BiTe (F-43m) by GFN1-xTB (tight binding) -> average volume per atom 46 Å³/atom; vs measured: BiTe (P-3m1): volume 33.94 Å³/atom (diffraction)
HfO3Zn (R-3) by MACE-MPA-0 (machine-learned potential) -> average volume per atom 12 Å³/atom